Simulation summary

[DFT-LDA] gamma-TiAl (remark: doubtful: it includes the strain energy of another functional's geometry): formation energy = -0.4 eV/atom; vs experiment: formation enthalpy = -72.7 kJ/mol